Simulation summary

1. FeSi in Pm-3m: DFT (PBEsol) volume 10 Å^3/atom
2. BaSrHf2O6 in P4/mmm, -0.5% biaxial strain in the (001) plane: PET-OMAD-S (machine-learned potential) volume 14 Å^3/atom
3. cubic diamond (C), +4.5% axial strain in the [001] direction: DFT (PBE) volume 6 Å^3/atom; vs experiment: unstrained C (Fd-3m): volume = 5.67 Å³/atom (293 K, diffraction)
4. C1 Ge1 Sn2 in P3m1: vdW-DF volume 24 Å^3/atom
5. Sc2O3 in Pna21: rigid-ion Morse (force field) volume 13 Å^3/atom; vs experiment: Sc2O3 (Ia-3): volume = 11.92 Å³/atom (diffraction)
6. C1 N1 V2 in P4/mmm, (110) biaxial strain, ε = -1.6%: r2SCAN meta-GGA volume 9 Å^3/atom
7. hexagonal WC in P-6m2, (0001) biaxial strain, ε = -1%: r2SCAN meta-GGA volume 10 Å^3/atom; vs experiment: unstrained WC (P-6m2): volume = 10.38 Å³/atom (300 K, diffraction)
8. zinc-blende InP in F-43m: DFT (PBEsol) volume 25 Å^3/atom; vs experiment: volume = 25.41 Å³/atom (diffraction)
9. Fe1 Ni2 Pd1 in R3m, -2% axial strain in the [0001] direction: DFT (PBEsol) volume 12 Å^3/atom
10. ordered Si$_{0.5}$Sn$_{0.5}$ in Pm-3m: MACE-MPA-0 (machine-learned potential) volume 21 Å^3/atom
11. B2 Ba1 O6 Zr1 in R-3: DFT (PBEsol) volume 13 Å^3/atom; vs experiment: B2 Ba1 O6 Zr1 (R3c): volume = 13.07 Å³/atom (diffraction)
12. ordered HgS$_{0.2}$Se$_{0.8}$ in R3m, +1% axial strain in the [0001] direction: PET-MAD-S 1.6 (machine-learned potential) volume 29 Å^3/atom
13. Co1 Ni2 Si6 in Immm, (001) biaxial strain, ε = -1%: MACE-MPA-0 (machine-learned potential) volume 13 Å^3/atom
14. Th3Pb2 in P4/mbm: r2SCAN meta-GGA volume 32 Å^3/atom
15. Ca1 Hf1 Li2 Sn4 in P4/mmm: rev-vdW-DF2 volume 24 Å^3/atom
16. Co1 O3 Sc1 in R-3c: DFT (PBEsol) volume 9 Å^3/atom
17. PbGeO3 in Cmcm: r2SCAN+rVV10 volume 12 Å^3/atom; vs experiment: PbGeO3 (R-3): volume = 17.08 Å³/atom (293 K, diffraction)
18. MnCo2Ni in Pmm2: MEAM (force field) volume 11 Å^3/atom
19. AuS in P63mc: SCAN volume 21 Å^3/atom
20. ordered Hf$_{0.5}$Ti$_{0.5}$Se$_{2}$ in Cmmm: PET-MAD-S 1.6 (machine-learned potential) volume 24 Å^3/atom
21. LuScTa2Se8 in Cm: DFT (PBE) volume 28 Å^3/atom
22. ordered Hg$_{0.5}$Zn$_{0.5}$Se in R3m, (0001) biaxial strain, ε = -2%: Stillinger-Weber (force field) volume 25 Å^3/atom
23. S3 Sb2 in R-3m, (0001) biaxial strain, ε = -2.4%: PBE+D3(BJ) volume 23 Å^3/atom; vs experiment: unstrained S3 Sb2 (Pnma): volume = 24.30 Å³/atom (diffraction)
24. SiGe5N8 in Pm, -0.8% biaxial strain in the (001) plane: r2SCAN meta-GGA volume 12 Å^3/atom